Simulation summary

InSeCl (#164)
functional: HSE06
computed Eg (direct): 2.40 eV

NiVF4 (I-4m2)
functional: r2SCAN+U
computed Eg (direct): 1.27 eV

V2O5 (#9)
functional: r2SCAN
computed Eg (direct): 3.21 eV
expt.: V2O5 (Pmmn): smallest direct gap = 2.3 eV (powder, diffuse reflectance)

Lu2HfN3Br (R-3m)
functional: HSE06
computed Eg (direct): 3.24 eV

ordered CaBr0.5Cl1.5 (#24)
functional: r2SCAN+rVV10
computed Eg (direct): 5.12 eV

LuCuTe2 (#156)
functional: HSE06
computed Eg (direct): 2.17 eV

Tl4MnS3 (#156)
functional: r2SCAN
computed Eg (direct): 0.27 eV

Ra4Sr2Bi2O11 (C2)
functional: r2SCAN
computed Eg (direct): 1.76 eV

Ca3VN3 (#63)
functional: HSE06
computed Eg (direct): 1.90 eV

RbFePtF6 (#216)
functional: r2SCAN+U
computed Eg (direct): 2.00 eV

La(CN2)Br (#11)
functional: HSE06
computed Eg (direct): 4.70 eV

KBaPdAs (#62)
functional: HSE06
computed Eg (direct): 0.75 eV